According to BEEF-vdW, β-tungsten monoboride (space group Cmcm) (ε_[010] = -1.6%, uniaxial) has a near-Fermi-level density of states (DOS, window half-width ≈ 0.2 eV) of 0.399 states/eV per atom, a Fermi-surface average of vF of 6.469 10⁵ m/s, a strain energy per atom of 3.050 meV atom⁻¹ and an applied uniaxial stress (σ > 0 for tension) of -6.261 GPa.
According to PBEsol+D3(BJ), tetragonal germanium(IV) sulfide (space group P42/nmc) (at p = 4 GPa) has an average volume per atom of 19.1 Å³/atom. Experimentally, GeS2 (I-42d) at ambient pressure has a volume of 22.88 Å³/atom (diffraction).
According to WC, alpha-cesium lead tribromide has an electron effective mass of 0.19 m_e.
According to rev-vdW-DF2, trigonal MnTa2S2Se4 (space group P3m1) (magnetic moments reversed on every other (0001) plane) has a total magnetic moment per atom of 0.00 Bohr magnetons per atom.
At the r²SCAN+D3(BJ) level, triclinic C8H6N2O2Te4 (space group P-1) (+3% equibiaxial strain in (010), other strain components zero) shows an average nearest-neighbor distance of 1.363 Å, a shortest bond length from Te to its first coordination sphere of 2.033 Å and a maximum distance from Te to its first-shell neighbors of 2.094 Å.
At the PET-OMAD-S (machine-learned potential) level, spinel ZnGa2O4 (space group Fd-3m) (+0.8% uniaxial strain along [001]) shows a strain energy per atom of 0.303 meV atom⁻¹ and an applied uniaxial stress (σ > 0 for tension) of 1.170 GPa.
According to GGA-PBEsol, trigonal RhBaO6Br (space group P312) (remark: doubtful: two programs disagree under PBEsol) has an electron effective mass of 2.47 m_e.
At the DFT-LDA level, tetragonal PtAg (space group P4/mmm) (remark: doubtful: it includes the strain energy of another functional's geometry) shows a heat of formation of 0.08 eV atom⁻¹.
At the r2SCAN meta-GGA level, cubic Ir6ZrHfB (space group F-43m) (+3% biaxial strain parallel to (001)) shows a volumetric mass density of 17.52 g/cc, an average nearest-neighbor distance of 2.266 Å, a shortest bond length from Hf to its first coordination sphere of 2.862 Å, a maximum distance from Hf to its first-shell neighbors of 2.939 Å and a perpendicular strain ε⊥ along the (001) normal of -2.425 %.
At the GGA-PBEsol level, Ba3TiAl2O9 (space group P-3m1) shows a heat of formation of -2.86 eV atom⁻¹.
At the rev-vdW-DF2 level, trigonal Sn2NbSe4Te2 (space group P3m1) shows a near-Fermi-level density of states (DOS, window half-width ≈ 0.2 eV) of 0.445 states/eV per atom.
At the GGA-PBEsol level, monoclinic CsHTe (space group P21/m) shows a shortest bond length from H to its first coordination sphere of 1.684 Å and a maximum distance from H to its first-shell neighbors of 1.684 Å.
At the PET-OMat-S (machine-learned potential) level, CoNi5 (space group C2/m) shows an incompressibility of 197 GPa.
According to PET-MAD-S 1.6 (machine-learned potential), Pd4Ag2AlZn (space group P4/mmm) has an incompressibility of 123 GPa.
At the PET-OMat-S (machine-learned potential) level, orthorhombic Zn2Mg2S3Te (space group Pmmm) shows a heat of formation of -0.79 eV atom⁻¹.
According to MS-PBEl, cubic IrMn2Cr (space group Fm-3m) (remark: doubtful) has a near-Fermi-level density of states (DOS, window half-width ≈ 0.2 eV) of 0.344 states/eV per atom, a Fermi-surface average of vF of 3.734 10⁵ m/s, a spin polarisation near the Fermi level of 89.41 % and a maximum local spin moment of 3.672 μ_B.